First-principles data

GGA-PBEsol gives Pt2Co4Pd in R3m, No. 160 a calculated energy gap of 0.0 eV.

HSE predicts that wolframite-type GaTaO4 (+3% biaxial strain in the (001) plane) has a calculated energy gap of 5.1 eV. Experimentally, unstrained GaTaO4 (P2/c) has a band gap of 4.61 eV (powder, diffuse reflectance).

GGA-PBEsol predicts that ordered AlP0.6As0.4 in C2, No. 5 (remark: doubtful) has an effective mass of electrons of 0.31 mₑ.

GGA-PBEsol predicts that ordered Hf0.25Zr0.75O2 in P1, No. 1 (+0.75% biaxial strain in the (001) plane) has a calculated E_g (direct) of 4.032 eV.

PET-OMAD-S (machine-learned potential) gives Zr4N5 in I4/m a Hill-averaged shear modulus G_H of 133.9 GPa, an E_VRH of 329.4 GPa, a stiffness matrix element C11 of 362.6 GPa, a stiffness matrix element C12 of 53.16 GPa, a stiffness matrix element C13 of 151.9 GPa and a stiffness matrix element C33 of 429.9 GPa.

PET-OMat-S (machine-learned potential) gives Pt5NiZn4 in P4/mmm, No. 123 a heat of formation of -0.5 eV per atom.

SOGGA gives TiV3S2Se4Te2 in P3m1, No. 156 a magnetization M of 0.2 Bohr magnetons per atom.

rVV10 predicts that C8H8N18O8 in P-1, No. 2 (-1% biaxial strain in the (001) plane) (remark: doubtful) has an effective mass of electrons of 6.85 mₑ.

PET-OMAD-S (machine-learned potential) gives δ-NbNi3 (-3% uniaxial strain along [100], other dimensions held) a strain energy of 13.19 meV per atom and a σ_uniaxial (tensile > 0) of -12.31 GPa.

MACE-MPA-0+D3(BJ) (machine-learned potential) predicts that Sr4Te3 in R-3m, No. 166 (-2.4% uniaxial strain along [1-100]) has a volume per atom of 40 Å³ per atom.

HSE gives Cu3TaS3Te in R3m, No. 160 (+1% uniaxial strain along [1-100]) (remark: doubtful) an effective mass of electrons of 1.08 mₑ.

HSE gives Cu2HgPbSe2Te2 in C2, No. 5 a D(E) averaged from about 0.2 eV below to about 0.2 eV above E_F of 0.077 states/eV per atom.

HSE gives Hg3WN4 in I-42m, No. 121 (+2% uniaxial strain along [001], other dimensions held) a calculated energy gap of 0.7 eV.

WC gives Ag3Ge in Pmmn a D(E) averaged from about 0.4 eV below to about 0.4 eV above E_F of 0.273 states/eV per atom.

HSE predicts that SiO2 in Cc (+1.5% shear strain between [010] and [001]) has a calculated energy gap of 7.4 eV. As measured, unstrained SiO2 (phase not stated) has a band gap of 8.95 eV.

r²SCAN gives Ba5Hf4O13 in I4/mmm a heat of formation of -3.7 eV per atom.

r²SCAN+D3(BJ) predicts that Y3Cu3SeS5 in P31m, No. 157 has a direction-averaged hole mass m_h (harmonic mean) of 0.674 mₑ.

PET-OMat-S (machine-learned potential) predicts that Ni9InSn2 in P-6m2, No. 187 has a Hill-averaged shear modulus G_H of 21.29 GPa, an E_VRH of 60.32 GPa, a stiffness matrix element C11 of 117.8 GPa, a stiffness matrix element C12 of 110.0 GPa, a stiffness matrix element C13 of 127.6 GPa and a stiffness matrix element C33 of 207.3 GPa.

r²SCAN predicts that ordered GeTe0.5S1.5 in C2, No. 5 has a strong optical absorption onset E_onset at 10 μm⁻¹ of 2.490 eV, a spectral reflectance at 589 nm of 25.78 %, an index of refraction at 589 nm of 3.063, an Im(ñ) at 589 nm of 0.016, an index of refraction at 193 nm of 1.984 and an Im(ñ) at 193 nm of 1.547.

HISS+SOC predicts that In4SiS3 in P2/c, No. 13 (remark: doubtful: it includes the strain energy of another functional's geometry) has a ΔE vs. I4/mmm order of 1.970 meV per atom.

optB86b-vdW gives ReWS3Se in P3m1, No. 156 (remark: doubtful: it includes the strain energy of another functional's geometry) a heat of formation of -0.6 eV per atom.

PET-OMat-S (machine-learned potential) predicts that HfTa2VC3 in R3m, No. 160 has a min. optical phonon freq. at Γ (imag. as negative) of 76.20 cm-1.

revM06 predicts that ZnN3 in P21/c, No. 14 has a calculated E_g (direct) of 3.941 eV.

MACE-MPA-0 (machine-learned potential) predicts that NaAuSe in Cmme, No. 67 has a Hill-averaged shear modulus G_H of 8.22 GPa, an E_VRH of 22.16 GPa, a ν_VRH of 0.348, a polycrystalline longitudinal sound velocity of 2.394 km s⁻¹, a polycrystalline transverse sound velocity of 1.155 km s⁻¹ and an elastic-constant Debye temperature T_D of 129.1 K.